First-principles data

Crystal; Symmetry; System; Theory; Remark; Result; expt.
orthorhombic Zr3CN2; Immm; [001], [010] shear strain component = +2.4%; r2SCAN meta-GGA; -; calculated bandgap 0.0 eV; -
HfNbN2; C2/m; -; MS2; -; electronic density of states near the Fermi level (within about 0.2 eV) 0.216 states/eV per atom; -
monoclinic Cu2Al2SSe3; C2; lattice fixed to that of Cu2Ga2SSe3; RPBE; -; calculated direct band gap 1.019 eV; -
CdHgBe2S4; P3m1; -0.75% uniaxial strain along [0001]; HSE06@PBE; -; calculated bandgap 2.0 eV; -
B3As2Sb; Cc; -; DFT (PBE); -; volume 15 A^3/atom; -
orthorhombic CuGaAsCl; I212121; -; PBE+D3(BJ); doubtful: it includes the strain energy of another functional's geometry; enthalpy of formation -0.2 eV/atom; -
alpha-quartz GeO2; -; -; MACE-MPA-0 (machine-learned potential); -; "C44 32.02 GPa; Poisson's ratio (Voigt–Reuss–Hill average) 0.239; speed of sound (longitudinal, polycrystalline) 4.339 km/s; S-wave velocity of the polycrystalline material 2.541 km/s; Debye temperature Θ_D from the average sound velocity 345.1 K"; "C44 = 38.6 GPa (single crystal, Brillouin scattering), longitudinal speed of sound = 4.1 km/s (α-quartz, polycrystal), transverse speed of sound = 2.55 km/s (α-quartz, polycrystal); GeO2 (amorphous): Poisson's ratio = 0.192; GeO2 (tetragonal, P42/mnm): Debye temperature = 870 K"
MgSn2O3; -; 2D sheet; DFT-LDA; -; valence band maximum below the vacuum level 5.0 eV; -
rhombohedral CuAlSSe; R3m; -1.5% (11-20) biaxial strain; DFT (PBE); -; (11-20) out-of-plane strain 0.879 %; -
MoW3Se6Te2; -; 2D sheet, in-plane uniaxial ε = +1%, ⊥ shortest lattice translation; DFT (PBE); -; "E_strained − E_unstrained 1.053 meV/atom; σ_2D (uniaxial, tensile positive) 1.008 N/m"; -
orthorhombic TiNiAl2; Pmc21; -; PET-OMat-S (machine-learned potential); -; volume 14 A^3/atom; -
cubic ZrO2; -; -; TPSS; -; calculated direct band gap 3.973 eV; ZrO2 (monoclinic, P21/c): smallest direct gap = 5.3 eV (electron energy loss spectroscopy)
trigonal HfTiSn3S5Se5; P3m1; -1.5% (0001) biaxial strain; PBE+D3(BJ); -; volume 23 A^3/atom; -
orthorhombic La2ZnO4; Cmce; -; DFT (PBEsol); -; reciprocal of the direction-averaged inverse hole effective mass 0.749 m0; -
rhombohedral ordered Zr1.5Ti1.5Hg; R32; -; PET-OMat-S (machine-learned potential); -; bulk modulus B 109 GPa; -
rhombohedral LiSr3NbO6; R-3c; -; PBE0@PBE; -; calculated bandgap 6.0 eV; -
NaLaZr2O6; P4/mmm; -; DFT (PBEsol); -; enthalpy of formation -3.3 eV/atom; -
orthorhombic Ta2Mo3Co3; Amm2; pressure: 5 GPa; DFT (PBE); -; "unit-cell parameter a 4.354 Å; b-axis lattice constant 5.186 Å; unit-cell parameter c 10.09 Å; density 12.05 g/cm³; mean distance to the closest neighbouring atom 2.568 Å; shortest bond length from Co to its first coordination sphere 2.560 Å"; -
rhombohedral AuSbSSe; R3m; -; MACE-MPA-0 (machine-learned potential); -; volume 30 A^3/atom; -
B2 IrAl; Pm-3m; at 8 GPa; DFT (PBE); doubtful; "electronic density of states near the Fermi level (within about 0.2 eV) 0.259 states/eV per atom; ⟨v_F⟩ 4.656 10⁵ m/s"; -
rock-salt SiC; Fm-3m; -; PET-OMAD-S (machine-learned potential); doubtful: it includes the strain energy of another functional's geometry; enthalpy of formation 0.4 eV/atom; SiC (3C, F-43m): formation enthalpy = -62.7 kJ/mol (298 K)
In5GaTe2Se4; -; 2D sheet; DFT (PBEsol); doubtful; valence band maximum below the vacuum level 5.5 eV; -
orthorhombic Ge2BiSb3Se8; C222; -; MACE-MPA-0 (machine-learned potential); without LO-TO splitting; highest-frequency Γ mode without LO–TO splitting 167 1/cm; -
tetragonal NaAgCl2; P4/mmm; -; r2SCAN meta-GGA; -; enthalpy of formation -1.4 eV/atom; -